Computed values

formula & symmetry & system & functional & remark & result & observed \\
\hline
intermetallic HfAuCuIn & F$\bar{4}$3m, cubic & same cell size and shape as HfPdCuIn & WC & doubtful & Fermi-surface average of v$_F$ 7.104 10⁵ m/s & - \\
Ga4SbP3 & P63mc & - & r2SCAN meta-GGA & - & θ$_D$^el 385.0 K & - \\
In$_3$GaAl$_4$SbAs$_7$ & Pm, monoclinic & +1.2% (100) biaxial strain & HSE06 hybrid DFT & - & calculated minimum direct band gap 0.754 eV; energy difference ΔE with respect to the unstrained lattice 2.526 meV atom⁻¹; ⟨σ$_∥$⟩ (tension positive) 1.351 GPa & - \\
CCl$_2$F$_2$ & Fdd2, orthorhombic & - & HSE06+D3 & - & calculated minimum direct band gap 7.627 eV & - \\
ramsdellite TiO$_2$ & - & +2% (100) biaxial strain & HSE06 hybrid DFT & - & calculated minimum direct band gap 4.179 eV; energy difference ΔE with respect to the unstrained lattice 6.681 meV atom⁻¹; ⟨σ$_∥$⟩ (tension positive) 4.582 GPa & unstrained TiO2 (anatase, I41/amd): smallest direct gap = 3.98 eV (experiment quoted from earlier work) \\
intermetallic WMoRu$_5$Ag & Amm2, orthorhombic & +0.8% (001) biaxial strain & PET-MAD-S 1.6 (machine-learned potential) & - & volume 14.4 Å^3/atom & - \\
Ba$_3$Fe$_2$CuO$_8$ (barium iron copper oxide) & Pmmm, orthorhombic & - & r²SCAN-L & - & DOS within ~0.4 eV of E$_F$ 0.252 states/eV per atom; degree of spin polarisation around E$_F$ -20.96 %; largest single-site spin moment (m$_{max}$) 3.141 μ_B & - \\
Cu$_2$SnTe$_3$ (copper tin telluride) & Imm2, orthorhombic & at a pressure of 3 GPa & HSE12s & doubtful & calculated minimum direct band gap 0.511 eV & - \\